| compound | symmetry | case | method | average volume per atom [Å³ per atom] | experiment |
|---|---|---|---|---|---|
| TaNbSi | P4/mbm | - | DFT-r2SCAN | 16.2 | - |
| monoclinic Na2Pd3Pt3GeSi3 | Pm, #6 | - | DFT-r2SCAN | 16.8 | - |
| LaAc2V2N6 | I4/mmm | - | DFT-r2SCAN | 14.5 | - |
| CaCoSi | P4/nmm | - | DFT-r2SCAN | 19.1 | - |
| trigonal CsSc2ThAsTe3 | P-3m1, #164 | - | DFT-r2SCAN | 31.0 | - |
| trigonal ScHf4Mo4Sn3B12 | P-3m1, #164 | - | DFT-PBEsol | 12.0 | - |
| rhombohedral Ir3Pt5P3 | R3m, #160 | - | DFT-r2SCAN | 15.3 | - |
| cubic CaY7Bi8 | Fm-3m, #225 | - | DFT-r2SCAN | 31.9 | - |
| rhombohedral Cd2Sb2Se3S2 | R3m, #160 | - | r2SCAN+rVV10 | 26.2 | - |
| trigonal Th2C | P-3m1, #164 | - | DFT-r2SCAN | 24.8 | - |
| TaCoNi2 | Amm2 | - | DFT-r2SCAN | 11.9 | - |
| triclinic Li3Zn2Be2Al3S10 | P1, #1 | - | DFT-r2SCAN | 18.5 | - |
| cubic Ca3Al2Ge3O12 | Ia-3d, #230 | - | DFT-r2SCAN | 11.1 | - |
| triclinic CaBi30TcSe40S8 | P1, #1 | - | r2SCAN+rVV10 | 29.5 | - |
| orthorhombic Li2CuO2 | Immm, #71 | - | r2SCAN+U+rVV10 | 9.6 | volume = 9.85 Å³/atom (diffraction) |
| orthorhombic CdAl4As2S4 | C222, #21 | - | r2SCAN+rVV10 | 22.5 | - |
| orthorhombic GeO2 | Pbca, #61 | - | DFT-HSE06 | 9.6 | GeO2 (P42/mnm): volume = 9.26 Å³/atom (diffraction) |
| orthorhombic Ru2NbO6 | Cmmm, #65 | - | DFT-r2SCAN | 11.0 | - |
| tetragonal TmRh2Ge2 | I4/mmm, #139 | - | DFT-r2SCAN | 17.1 | - |
| LaPd15Bi4 | P4/mmm | - | DFT-r2SCAN | 17.5 | - |
| monoclinic Ni2Cr3O12 | P21/c, #14 | - | DFT-r2SCAN | 12.8 | - |
| Sc3CO2 | C2/m | - | DFT-r2SCAN | 11.6 | - |
| tetragonal MgZrN2 | I41/amd, #141 | - | DFT-PBEsol | 11.3 | - |
| orthorhombic Zr2In2Si3Te | Pmmn, #59 | - | r2SCAN+rVV10 | 20.9 | - |
| orthorhombic LiMgMnV6O12 | Imma, #74 | - | DFT-HSE06 | 10.7 | - |
| In2SiO5 | P-1 | - | DFT-HSE06 | 12.3 | - |
| orthorhombic ScMn2Fe4In2Sn4 | Cmmm, #65 | - | DFT-r2SCAN | 17.5 | - |
| monoclinic TlRhO2(OH)2 | C2/c, #15 | - | r2SCAN+rVV10 | 10.6 | - |
| trigonal ScHf2Nb2Hg2B8 | P-3m1, #164 | treated as non-magnetic | DFT-r2SCAN | 11.9 | - |
| MgCdS2 | I-42d | - | DFT-HSE06 | 25.2 | - |
| monoclinic Ni5Pd7 | C2/m, #12 | - | DFT-r2SCAN | 13.4 | - |
| cubic Zr8Pd9Sn7 | F-43m, #216 | - | DFT-r2SCAN | 21.3 | - |